With r2SCAN+U, we obtain for cubic Be3Mn4Ge3O12S [P-43n] a max. atomic-sphere spin moment m_s of 4.09 μ_B, an average spin splitting within 1 eV below the valence band maximum of 0.001 eV and an average spin splitting in the lowest 1 eV of unoccupied states of 0.00 eV.
Calculations on tetragonal MgTaRhIr [I-4m2] with DFT (r2SCAN) yield a bulk elastic modulus of 223 GPa.
Calculations on trigonal AcRhTcO6 [P312] with DFT (r2SCAN) yield a nearest-neighbour Tc–O distance of 1.93 Å, a nearest-neighbour Rh–O distance of 2.00 Å and a nearest-neighbour Ac–O distance of 2.54 Å.
Calculations on Ir-193 Moessbauer spectrometry of rhombohedral InIrSe3 [R-3] with DFT (r2SCAN) yield a δ(Ir) relative to metallic Ir of -0.98 mm/s.
Calculations on Na4SrAs2 [R-3m] with r2SCAN+rVV10 yield an effective mass of electrons of 0.13 m_0.
Calculations on NaSrBiBr6 [P-31c] with r2SCAN+rVV10 yield a n(Bi 6s) per atom summed over filled states of 2.0, a normalized first moment of the occupied Bi 6s projected density of states about the VBM of -9.10 eV, a n(Bi 6p) per atom summed over filled states of 2.0, a n(Br 4p) per atom summed over filled states of 5.6 and a normalized first moment of the occupied Br 4p projected density of states about the VBM of -1.18 eV.
With r2SCAN+rVV10, we obtain for monoclinic C8H14MgN4O8 [P21/c] an energy above the ground-state hull of 115 meV/atom, a cohesive energy of 4.71 eV/atom and a ρ_calc of 1.72 g/cm^3.
As measured, Sb4O5Cl2 (P21/c) has a band gap of 3.37 eV (monoclinic, powder, UV-vis diffuse reflectance). With r2SCAN+SOC, we obtain for monoclinic Sb4O5Cl2 [P21/c] a bandgap (r2SCAN, SOC included) of 2.84 eV.
With DFT (r2SCAN), we obtain for rhombohedral BiSc3(BO3)4 [R32] an average Bader volume of Bi of 17.8 Å3, an average Bader volume of Sc of 8.4 Å3, an average Bader volume of B of 1.5 Å3 and an average Bader volume of O of 14.2 Å3.
With r2SCAN+rVV10, we obtain for orthorhombic AgAuSnSe4 [Imma] an average Bader volume of Ag of 23.4 Å3, an average Bader volume of Au of 19.9 Å3, an average Bader volume of Sn of 17.5 Å3 and an average Bader volume of Se of 27.8 Å3.
With DFT (r2SCAN), we obtain for monoclinic La2Ru2Al2C [C2/m] a nearest-neighbour Ru–C distance of 1.88 Å, a nearest-neighbour Ru–Al distance of 2.49 Å and a nearest-neighbour La–C distance of 2.82 Å.
Calculations on orthorhombic RbAuS [Cmcm] with r2SCAN+rVV10 yield an energy separation between the two highest valence bands of 0.88 eV.